Within r²SCAN+U, KNi2CoO6 in C2/c is found to have a calculated density of 4.03 g/cc and an energy relative to the most stable decomposition products of -29 meV per atom.
Within r²SCAN+rVV10, K2CdPb in Cmcm is found to have an average volume per atom of 37.5 Å3/atom. Experiment gives K2CdPb (Ama2) a volume of 38.04 Å³/atom (diffraction).
MgPd2PtAl2 in Pmc2_1 was studied in r2SCAN meta-GGA, where its average volume per atom equals 14.7 Å3/atom.
Within r²SCAN+rVV10, tungsten dioxide in P6_3/mmc is found to have an E_form of -2.09 eV/atom. As measured, WO2 (P21/c) has a formation enthalpy of -570 kJ/mol, or -1.97 eV/atom (298 K).
magnesium cyanamide in R-3m was studied in r²SCAN+rVV10, where its E_form equals -0.80 eV/atom. Measurements on MgCN2 (R-3m) find a formation enthalpy of -60.3 kcal/mol (298 K).
The (0001) facet of TlBi3Te2I6 in R-3m was studied in r²SCAN+rVV10, where its IP equals 5.10 eV.
The (111) facet of CsHgAlSe3 in C2/c was studied in r2SCAN meta-GGA, where its IP equals 4.25 eV.
CuSc2AsS2 in R3m was studied in r2SCAN meta-GGA, where its calculated density equals 4.27 g/cc, its energy relative to the most stable decomposition products equals 61 meV per atom and its cohesive energy equals 4.97 eV/atom.